According to GGA-PBE, tetragonal BaGa₄ [I4/mmm] has a ΔEf of -0.46 eV atom⁻¹.

According to r²SCAN, BaRe2P2 [I4/mmm] has an average volume per atom of 20.4 Å³/atom.

At the r²SCAN+rVV10 level, a (101̄4)-oriented rhombohedral PbSnTe₂ surface [R3̄m] shows a γ_surf of 0.34 J/m^2.

According to our DFT code (PBEsol), Al2O3: the α-Al2O3(0001) surface with 1 C, 1 F, 1 O and 1 H added, structure ba6c71 has an E − E_initial of -8.32 eV.

According to r²SCAN+rVV10, a (101̄0)-oriented 2H-AlP surface has an ionisation energy of 5.91 eV.

At the r²SCAN level, hexagonal Li₂PdSi₃ [P6₃/mmc] shows a total magnetic moment per atom of 0.00 μB/atom.

At the r²SCAN+rVV10 level, cubic spinel AgIn₅S₈ [F4̄3m] shows a ΔEf of -0.73 eV atom⁻¹.

According to VASP (PBE, initial state), the strained HO-Si(NH)-O-Si(O)-OCH₃ dimer (ε = +2%) has a nitrogen 1s binding-energy shift ΔEB of -0.73 eV and a 2p core-level shift (CLS) of the right-hand silicon atom of 0.73 eV.

At the r²SCAN+rVV10 level, monoclinic BNa₃S₃ [C2/c] shows an average volume per atom of 20.0 Å³/atom. As measured, it has a volume of 20.90 Å³/atom (diffraction).

According to r²SCAN, YBiO2Br2 [P21/m] has a theoretical density of 6.28 g/cm³, a formation energy with respect to competing phases of -11 meV atom⁻¹ and a cohesive energy of the solid of 4.69 eV atom⁻¹.

At the HSE (33% exact exchange) with Kumagai-Oba correction level, AlSb containing 10^17.55 Zn atoms/cm³, grown at 400 °C and anion richness 0.3 (0 = anion-poor, 1 = anion-rich) shows an acceptor level above the valence band maximum of 0.0337 eV.

At the r²SCAN+rVV10 level, Ag3TaS4 [P-43m] shows a ΔEf of -0.52 eV atom⁻¹.

According to our DFT code (PBE), TiN-gated GaN with an 8-monolayer nitride barrier (layer sequence 7×Al, 1×Ga) and In in channel monolayer 2 at strain ε = +0% (remark: planes in order from the GaN) has a carrier density per unit area of 15.1 10¹²/cm², a barrier height (mean) of 1.79 eV, a minimum nitride-plane buckling Δz_min of 0.58 Å, a two-dimensional electron gas (2DEG) depth of 3.87 Å and an energy spacing of the quantised sub-bands of 0.807 eV.

At the r²SCAN+rVV10 level, tetragonal AsSeZr [P4/nmm] shows a total magnetic moment per atom of 0.00 μB/atom.

According to r²SCAN, cubic BaPt₄Rb [F4̄3m] has a total magnetic moment per atom of 0.00 μB/atom.

According to GGA-PBE, the (10-12) surface of CsAu5Sn4 [P-3m1] has a workfunction of 3.56 eV.